Computed values

Calculations on HfTiFe3As2 (R3m) with vdW-DF3-opt2 yield a calculated smallest direct gap of 0.768 eV.
Calculations on CrB3 (R-3m) (on the lattice of MoB3) with SevenNet-0 (machine-learned potential) yield a shear modulus (Hill average) of 66.10 GPa, a Young's modulus (Hill average) of 156.9 GPa, an elastic constant C11 of 322.2 GPa, an elastic constant C12 of 131.5 GPa, an elastic constant C13 of 12.60 GPa and an elastic constant C33 of 63.47 GPa.
With SevenNet-l3i5 (machine-learned potential), we obtain for BaTiO₃ (Amm2) (+3.6% shear strain between [001] and [010]) an energy relative to the unstrained cell of 0.886 meV/atom and a shear stress of 0.573 GPa.
Calculations on ordered Sn₀.₅Si₃.₅Ge₃C (R3m) (-1.6% biaxial strain in the (0001) plane) with PBEsol yield a volume of 19 Å³/atom.
Calculations on Zr₃W (Immm) with rev-vdW-DF2 yield a density of states within about 0.2 eV of the Fermi level of 1.099 states/eV per atom and a mean Fermi velocity of 3.625 10⁵ m/s.
Calculations on Al5InP2As4 (P3m1) with DD-RSH-CAM yield a calculated smallest direct gap of 1.944 eV and a median energy of the optical transitions of 5.038 eV.
With HSE06, we obtain for Bi3SbS3 (P21/m) (-1% biaxial strain in the (100) plane) a calculated band gap of 1.0 eV.
Calculations on Sr₂CdBi₂ (Cmc2₁) with B3LYP yield a calculated band gap of 0.8 eV.
With PBEsol+SOC, we obtain for Co4IrAl5 (P4/mmm) (remark: doubtful) a density of states within about 0.2 eV of the Fermi level of 0.413 states/eV per atom and a largest spin moment on one atom of 0.181 μB.
Calculations on VSn3Se8 (P2/m) with r2SCAN+rVV10 yield a density of states within about 0.4 eV of the Fermi level of 0.358 states/eV per atom, a spin polarisation near the Fermi level of 47.55 % and a largest spin moment on one atom of 1.431 μB.
With HSE06, we obtain for Zr₂FeAu (Pmc2₁) a formation energy of 0.0 eV/atom.
Calculations on TlGaF6 (R-3) with HSE06 yield a lattice constant a of 5.309 Å, a lattice constant c of 14.07 Å, a density of 5.627 g/cm³, a mean distance to the nearest neighbour of 1.932 Å, a shortest distance from Tl to its first shell of neighbours of 2.164 Å and a longest distance from Tl to its first shell of neighbours of 2.164 Å.
With BEEF-vdW, we obtain for ordered YTe₀.₅S₀.₅ (P6₃/mmc) a formation energy of -1.7 eV/atom.
With PBEsol, we obtain for Ba2BiTaO6 (R-3) (at 12 GPa) a change in volume of -7.338 %.
Calculations on MgSc₂Se₂Te₂ (C2) with r²SCAN yield an elastic Debye temperature of 156.3 K.
With HSE06+D3(BJ), we obtain for C4Cl3CoO4Ge (R3) an electron effective mass of 2.44 m_e.
Calculations on BaNiCl₆ (R3̄m) (at 4 GPa) with M06-SX yield a calculated band gap of 1.3 eV.
With r2SCAN+D3(BJ), we obtain for 1T-TiTe₂ (P3̄m1) (-3% biaxial strain in the (11-20) plane) a lattice constant a of 3.705 Å, a lattice constant c of 6.361 Å, a density of 6.513 g/cm³, a mean distance to the nearest neighbour of 2.723 Å, a shortest distance from Ti to its first shell of neighbours of 2.723 Å and a longest distance from Ti to its first shell of neighbours of 2.757 Å. Experimentally, unstrained TiTe2 (P-3m1) has a = 3.777, c = 6.498 Å (diffraction structure refinement) and a density of 6.24 g/cm³.
Calculations on Sc₂SO₅ (P1) (at 5 GPa) with HSE06 yield a calculated smallest direct gap of 5.478 eV.
Calculations on EuGe2-type BaSi₂ with r²SCAN yield a lattice constant a of 4.053 Å, a lattice constant c of 5.376 Å, a density of 4.201 g/cm³, a mean distance to the nearest neighbour of 2.730 Å, a shortest distance from Si to its first shell of neighbours of 2.439 Å and a longest distance from Si to its first shell of neighbours of 2.439 Å. When it is measured, a = 4.047, c = 5.33 Å (experimental value quoted from Evers) and the density is 4.26 g/cm³ (high-pressure form, EuGe2 type).
Calculations on InBiSb₂S₃Te₃ (Pm) with rev-vdW-DF2 yield an onset of strong absorption (10 per μm) of 1.007 eV, a reflectance at 589 nm of 59.83 %, a refractive index at 589 nm of 4.310, an extinction coefficient at 589 nm of 3.837, a refractive index at 193 nm of 1.394 and an extinction coefficient at 193 nm of 1.501.
With PBEsol, we obtain for Sr₃NiN₃ (Cmcm) a density of states within about 0.4 eV of the Fermi level of 0.663 states/eV per atom.
With vdW-DF2, we obtain for Cu₂SiSe₂S (Cmc2₁) a formation energy of -0.4 eV/atom.
Calculations on AuAgIn₂ (P3m1) (at 4 GPa) with WC (remark: doubtful) yield a mean Fermi velocity of 9.513 10⁵ m/s.